{"formula": "cubic PbHfO3", "sg": "Pm-3m", "case": "started as Pmmm", "measured": "PbHfO3 (Pbam): volume = 14.12 Å³/atom (diffraction)", "xc": "DFT-PBEsol", "volume [Å3/atom]": 14}
{"formula": "ordered TaW₁.₅Mo₀.₅N₃", "sg": "Amm2", "xc": "DFT-PBE", "volume [Å3/atom]": 11}
{"formula": "Ga4Sb3As", "sg": "P3m1", "xc": "DFT-PBE", "volume [Å3/atom]": 28}
{"formula": "face-centered cubic tin", "measured": "Sn (I41/amd): volume = 27.06 Å³/atom (298 K, diffraction)", "xc": "DFT-PBEsol", "volume [Å3/atom]": 26}